Benchmark for double perovskite Ba2CdOsO6

### Lattice constant a
| source | value | notes |
|---|---|---|
| DFT (PBE) | 8.423 Å | calculated |
| DFT (PBEsol) | 8.28 Å | calculated |
| measured | 8.363 Å | double perovskite |
| measured | 8.319 Å | powder, 295 K, X-ray diffraction |